Simulation summary

Task: estimate the rev-vdW-DF2 result for an isolated sheet of MoSe<sub>4</sub>V (space group Pm, #6) (2 layers).
Answer: density of states within about 0.2 eV of the Fermi level 0.637 states/eV per atom

Q: What does SevenNet-l3i5 (machine-learned potential) give for the (11-20) surface of Ni<sub>2</sub>PdSi<sub>4</sub> (space group R-3m, #166) (9.1 Å film)?
A: The surface energy is 1.23 J/m².

Task: estimate the r2SCAN+D3(BJ) result for the (10-10) surface of AgCu<sub>2</sub>GaSc<sub>4</sub> (space group R-3m, #166) (4.0 Å film).
Answer: density of states within about 0.2 eV of the Fermi level 1.075 states/eV per atom

Q: What does PBEsol give for a neutral missing Si atom (v<sub>Si</sub>) (site 6 of 8) in CGeSi<sub>2</sub> (space group Cm, #8) (48-atom cell, from the pure elements)?
A: The defect formation energy is 3.05 eV.

Task: estimate the r2SCAN result for the (100) surface of AlCoCu (space group P2<sub>1</sub>/m, #11) (15.4 Å film) (remark: doubtful: the cells may be in different spin or electronic states, so their differences needn't come from the stated change).
Answer: work function 4.45 eV

Q: What does PBEsol give for the (11-20) surface of RaCa2As2 (space group P-3m1) (4.9 Å film)?
A: The surface energy is 0.63 J/m².

Q: What does AM05 give for Bi<sub>2</sub>CsO<sub>5</sub>Rb (space group P1, #1) (remark: doubtful)?
A: The hole mass (harmonic mean over directions) is 1.121 m_e.

Task: estimate the r2SCAN result for Cu<sub>3</sub>Ti (space group P6<sub>3</sub>/mmc, #194).
Answer: density of states within about 0.2 eV of the Fermi level 0.922 states/eV per atom

Q: What does HSE06 give for Pt-site Au (Au<sub>Pt</sub>) in PtSi<sub>2</sub>Zr<sub>2</sub> (space group P4/mbm, #127) (1 in 6)?
A: The density of states within about 0.4 eV of the Fermi level is 0.311 states/eV per atom.

Task: estimate the GAM result for the (10-10) surface of Ga2AlAs3 (space group P31m) (18.0 Å film) (remark: doubtful: it includes the strain energy of another functional's geometry).
Answer: surface energy 0.50 J/m²

Q: What does HSE06 give for O-site S (S<sub>O</sub>) (site 2 of 3) in Fe<sub>2</sub>K<sub>6</sub>O<sub>5</sub> (space group Cm, #8) (1 in 10)?
A: The computed widest gap near the Fermi level is 2.547 eV, the computed gap between filled and empty levels is 2.547 eV, the net spin moment of the cell is 0.000 μB and the largest spin moment on one atom is 3.427 μB.

Task: estimate the LDA result for O-site As (As<sub>O</sub>) in rutile tin dioxide (1 in 16).
Answer: largest spin moment on one atom 0.333 μB

Q: What does AM05 give for Au-site Zn (Zn<sub>Au</sub>) (site 3 of 4) in Au<sub>4</sub>Ga<sub>3</sub>Sb<sub>3</sub> (space group P3m1, #156) (1 in 12)?
A: The density of states within about 0.4 eV of the Fermi level is 0.369 states/eV per atom.

Task: estimate the TM result for C-site N (N<sub>C</sub>) (site 6 of 6) in C<sub>3</sub>Si<sub>2</sub> (space group Cm, #8) (1 in 30).
Answer: net spin moment of the cell 1 μB and largest spin moment on one atom 0.327 μB

Task: estimate the r2SCAN+D3(BJ) result for S-site As (As<sub>S</sub>) (site 3 of 3) in Hg<sub>6</sub>S<sub>5</sub>Te (space group C2, #5) (1 in 15).
Answer: substitution energy 1.45 eV

Q: What does PBEsol give for Si-site Ir (Ir<sub>Si</sub>) in Ni<sub>2</sub>Si<sub>2</sub>Zr (space group I4/mmm, #139) (1 in 10)?
A: The density of states within about 0.4 eV of the Fermi level is 0.619 states/eV per atom.

Task: estimate the HSE06 result for the (001) surface of IrO<sub>4</sub>Sc (space group P2<sub>1</sub>/c, #14) (10.5 Å film) (remark: doubtful).
Answer: computed smallest direct gap 0.274 eV

Q: What does PBEsol give for Co<sub>2</sub>Fe<sub>6</sub>Ni<sub>2</sub>PdPt (space group Cm, #8)?
A: The energy of formation is -0.03 eV per atom.

Q: What does HSE12s give for the (001) surface of GeMgTa (space group P4/nmm, #129) (14.0 Å film)?
A: The density of states within about 0.2 eV of the Fermi level is 0.465 states/eV per atom.

Q: What does r2SCAN+D3(BJ) give for O-site S (S<sub>O</sub>) in Ba<sub>2</sub>BiO<sub>6</sub>Os (space group R-3, #148) (1 in 18) (remark: not the ground state)?
A: The computed widest gap near the Fermi level is 0.896 eV and the computed gap between filled and empty levels is 0.896 eV.

Q: What does r2SCAN+rVV10+SOC give for an isolated sheet of S<sub>4</sub>Sb<sub>6</sub>Te<sub>5</sub> (space group Cm, #8) (1 layer) (remark: doubtful: it includes the strain energy of another functional's geometry)?
A: The energy of formation is -0.12 eV per atom.

Q: What does HSE06 give for the (11-20) surface of F<sub>6</sub>Rb<sub>2</sub>Rh (space group P-3m1, #164) (11.8 Å film) (remark: doubtful: it includes the strain energy of another functional's geometry)?
A: The surface energy is 0.31 J/m².

Q: What does PBEsol give for the (001) surface of Co<sub>4</sub>CuSe<sub>8</sub> (space group F-43m, #216) (4.9 Å film)?
A: The work function is 4.92 eV.

Q: What does HSE06 give for a neutral interstitial Cu atom (Cu<sub>i</sub>) in SSe<sub>3</sub>Zn<sub>4</sub> (space group P3m1, #156) (32-atom cell, from the pure elements) (remark: doubtful: it includes the strain energy of another functional's geometry)?
A: The defect formation energy is 2.76 eV.

Q: What does r2SCAN give for the (11-20) surface of C<sub>3</sub>Hf<sub>2</sub>Ta<sub>2</sub> (space group R3m, #160) (6.4 Å film)?
A: The surface energy is 3.30 J/m².

Task: estimate the r2SCAN+rVV10 result for Al-site Ge (Ge<sub>Al</sub>) (site 1 of 3) in Al<sub>5</sub>Rh<sub>4</sub>Ta (space group P4/mmm, #123) (1 in 20).
Answer: substitution energy 1.87 eV

Task: estimate the TM result for Y-site Lu (Lu<sub>Y</sub>) in LaOs<sub>4</sub>Y (space group F-43m, #216) (1 in 4).
Answer: density of states within about 0.4 eV of the Fermi level 1.095 states/eV per atom

Task: estimate the rev-vdW-DF2 result for SnS (space group P21/m).
Answer: volume 24.1 Å³ per atom
As measured, SnS (Pnma) has a volume of 24.54 Å³/atom (diffraction).

Q: What does LDA give for MoNbSi<sub>2</sub>V (space group Cmmm, #65) (remark: doubtful: it includes the strain energy of another functional's geometry)?
A: The energy of formation is -0.51 eV per atom.

Task: estimate the PBEsol result for a (101) film of TaAu (about 12 Å thick ({111} on the underlying cubic axes), with V for the outermost Ta).
Answer: net moment 0.45 μB per atom

Task: estimate the LDA result for the (100) surface of NaIO<sub>3</sub> (sodium iodate) (space group Pnma, #62) (12.8 Å film).
Answer: electron affinity 3.59 eV

Task: estimate the r2SCAN result for TiSb (space group P213).
Answer: computed band gap 0.00 eV